Simulation summary

We ran a Pourbaix diagram (r²SCAN, with tabulated energies of ions and oxides) on Co25 Ru4 in I-43m, no. 217 (pH: 0) and found that its energy above the Pourbaix hull at pH = 0 and E = 0.3 V is 1.35 eV per atom, its atomic fraction lost to dissolution or gas evolution at pH 0 and 0.3 V (excluding O and H) is 86 % and its V(O-containing solid products)/V(parent) at pH 0, E = 0.3 V is 0.0.